DFT-PBEsol predicts that In2Ga2P3Sb in Cm, monoclinic has a lowest ω_opt(Γ) (< 0 if imaginary) of 32.77 cm^-1.
r2SCAN+rVV10 gives Ga5AlN6 in R3, rhombohedral ((0001) biaxial strain, ε_∥ = -2.4%, ε_⊥ = 0) a directional harmonic mean hole mass ⟨1/m_h*⟩⁻¹ of 0.566 m0, a strain energy per atom of 21.94 meV/atom and an average in-plane stress (tensile positive) of -13.50 GPa.
DFT-PBEsol gives InAl4P2As3 in R3m, rhombohedral (-1% strain applied along the [0001] axis) an electron band mass of 0.33 m0.
DFT-PBE gives cubic K3Sb in Fm-3m (remark: without LO-TO splitting) a top zone-centre optical mode of 112 cm^-1.
DFT-PBEsol predicts that HgZn5SeTe5 in P3m1, trigonal has an elastic modulus C44 of 12.90 GPa.
DFT (LDA) predicts that Ge2VSbTe5 in P3m1 (-1.5% biaxial strain in the (0001) plane) has a density of states N(E) averaged over approximately E_F ± 0.2 eV of 0.470 states/eV per atom, a degree of spin polarisation around E_F of 93.63 % and a maximum site-projected spin moment of 1.968 μ_B.
DFT-HSE06 predicts that Y2InN3 in Immm, orthorhombic has a calculated band-gap energy of 2.32 eV.
DFT-PBEsol predicts that tetragonal BTO ((100) in-plane biaxial strain of -1.5%) has a volume of 12.4 A^3/atom. Experiment gives unstrained BaTiO3 (P4mm) a volume of 12.86 Å³/atom (diffraction).
DFT-PBE gives ZnSiPSb in R3m, rhombohedral a density of states at the Fermi level of 0.539 states/eV per atom and an average Fermi velocity of 4.456 10⁵ m/s.
DFT (LDA) gives GaGeSbS4 in I-4m2 a ΔE_f of -0.34 eV per atom.
DFT-PBE predicts that TbRhSi3 in I4mm (-0.75% biaxial strain in the (001) plane) has a unit-cell parameter a of 4.145 angstrom, a c lattice constant of 9.884 angstrom, a ρ of 6.769 g/cm3, a ⟨d_NN⟩ of 2.486 angstrom, a minimum first-shell distance around Si of 2.341 angstrom and a longest Si–X distance (X = first-shell neighbor) of 2.550 angstrom.
DFT-PBEsol predicts that lanthanum yttrium oxide in P3m1, trigonal has a static dielectric constant ε_0 of 21.9. As measured, LaYO3 (Pnma) has a static permittivity of 29 (film, La2O3 and Y2O3 combined 1:1).
DFT-PBEsol gives Ba2Bi2O2Se3 in C2/m, monoclinic (+0.75% strain applied along the [010] axis) a unit-cell parameter a of 13.88 angstrom, a b-axis lattice constant of 4.201 angstrom, a c lattice constant of 9.752 angstrom, a ρ of 6.767 g/cm3, a ⟨d_NN⟩ of 2.490 angstrom and a minimum first-shell distance around Ba of 2.600 angstrom.
DFT-PBEsol gives ScAl5N6 in C2/m (-1% uniaxial strain along [010]) a lowest ω_opt(Γ) (< 0 if imaginary) of 252.2 cm^-1, an average high-frequency dielectric constant of 6.065 and a long-wavelength refractive index n_∞ averaged over polarisation directions of 2.463.
DFT-r2SCAN gives ilmenite-type magnesium metastannate (at 2.5 GPa) a directional harmonic mean hole mass ⟨1/m_h*⟩⁻¹ of 1.847 m0.
DFT-PBEsol gives yttrium niobate in I-4m2, tetragonal a ρ of 4.682 g/cm3, a ⟨d_NN⟩ of 2.007 angstrom, a unit-cell parameter a of 3.992 angstrom, a c lattice constant of 10.94 angstrom and an average distance from the Y site to its 6 nearest neighbors of 2.247 angstrom. As measured, YNbO4 (β-fergusonite, C2/c) has a density of 5.57 g/cm³ (calculated from cell).
PBE+U gives AlB2-type magnesium diboride in P6/mmm, hexagonal a volume of 9.6 A^3/atom. In the lab, it shows a volume of 9.68 Å³/atom (diffraction).
DFT-PBEsol gives Ba2H3NO6 in P-62m (+2% uniaxial strain along [0001]) (remark: doubtful) an electron band mass of 3.43 m0.
DFT-PBEsol gives Ga5SbP6 in P3m1, trigonal a ρ of 4.234 g/cm3, a ⟨d_NN⟩ of 2.374 angstrom, a unit-cell parameter a of 3.842 angstrom, a c lattice constant of 20.14 angstrom and an average distance from the Sb site to its 4 nearest neighbors of 2.728 angstrom.
DFT (LDA) predicts that NdZnSbO in P4/nmm has a calculated band-gap energy of 0.00 eV.
GFN1-xTB (tight binding) gives carbon in R-3m, rhombohedral ((0001) in-plane biaxial strain of -1%) a strain energy per atom of 8.280 meV/atom and an average in-plane stress (tensile positive) of -15.60 GPa.
HSE06@PBE predicts that a 2D sheet of gallium(II) sulfide has a calculated min. direct gap of 3.644 eV.
AM05 predicts that Sn2GeSiO6 in R3 has a directional harmonic mean hole mass ⟨1/m_h*⟩⁻¹ of 0.503 m0.
PET-OMat-S (machine-learned potential) predicts that HfZr2SiO8 in P-4m2, tetragonal (remark: without LO-TO splitting) has a top zone-centre optical mode of 710 cm^-1.
DFT-PBE predicts that Hg3SSeTe in P3m1, trigonal ((0001) in-plane biaxial strain of +1.6%) has a strain energy per atom of 3.469 meV/atom and an average in-plane stress (tensile positive) of 1.103 GPa.
PBE0@PBE gives ordered Hf0.75Zr0.25O2 in Amm2, orthorhombic ((100) in-plane biaxial strain of +1.6%) a calculated band-gap energy of 7.11 eV.
MACE-MPA-0 (machine-learned potential) predicts that vacancy-ordered double perovskite cesium tin(IV) chloride has a volume of 34.6 A^3/atom. When it is measured, the volume is 30.77 Å³/atom (diffraction).
LDA (VWN) gives Ni3Cu3Sn2 in R3m, rhombohedral (at 1.5 GPa) a density of states N(E) averaged over approximately E_F ± 0.2 eV of 0.448 states/eV per atom.
PET-OMAD-S (machine-learned potential) predicts that Zr2HfCN2 in P3m1 has a lowest ω_opt(Γ) (< 0 if imaginary) of 123.2 cm^-1.
DFT (LDA) predicts that CoAuCuIn in F-43m, cubic (remark: doubtful) has a magnetic moment of 0.12 μ_B/atom.
DFT-PBE predicts that PbMgS2 in P3m1, trigonal has a volume of 28.9 A^3/atom.
DFT-r2SCAN gives RbGaO2 in Fd-3m, cubic (at 5 GPa) a unit-cell parameter a of 8.226 angstrom, a ρ of 4.467 g/cm3, a ⟨d_NN⟩ of 2.188 angstrom and an average distance from the Rb site to its 20 nearest neighbors of 3.471 angstrom.